DFT results

According to DFT-r2SCAN, TaP (tantalum monophosphide) (Fm-3m) has a bulk modulus of 192 GPa. In the lab, TaP (I41md) shows a bulk modulus of 225 GPa (synchrotron XRD in a diamond anvil cell).
According to DFT-PBEsol, Ta₃W (P4/mmm) has a bulk modulus of 234 GPa.
At the PET-OMat-S (machine-learned potential) level, GeNiSi (F-43m) shows a bulk modulus of 131 GPa.
At the DFT-PBEsol level, L12 PdNi₃ shows a bulk modulus of 215 GPa.
According to SevenNet-0 (machine-learned potential), ordered In₀.₅Ga₀.₅Sb (F-43m) has a bulk modulus of 36 GPa.
According to PET-OMat-S (machine-learned potential), NbZr₂Hf₂N₅ (R-3m) has a bulk modulus of 248 GPa.
At the MACE-MPA-0 (machine-learned potential) level, SnPbSr (P6₃/mmc) shows a bulk modulus of 30 GPa.
At the DFT-PBEsol level, Hf₃Si₃N₈ (R3) shows a bulk modulus of 160 GPa.
According to PET-OMAD-S (machine-learned potential), YMg₂CAs (P4mm) has a bulk modulus of 75 GPa.
At the PET-OMat-S (machine-learned potential) level, Ni5Te8 (C2/m) shows a bulk modulus of 64 GPa.
According to MACE-MPA-0 (machine-learned potential), rutile magnesium difluoride (P4₂/mnm) (fixed FeF₂ cell) has a bulk modulus of 50 GPa. In the lab, unstrained MgF2 (P42/mnm) shows a bulk modulus of 102 GPa (298 K).
At the MACE-MPA-0 (machine-learned potential) level, TiSiC₂ (P-4m2) shows a bulk modulus of 159 GPa.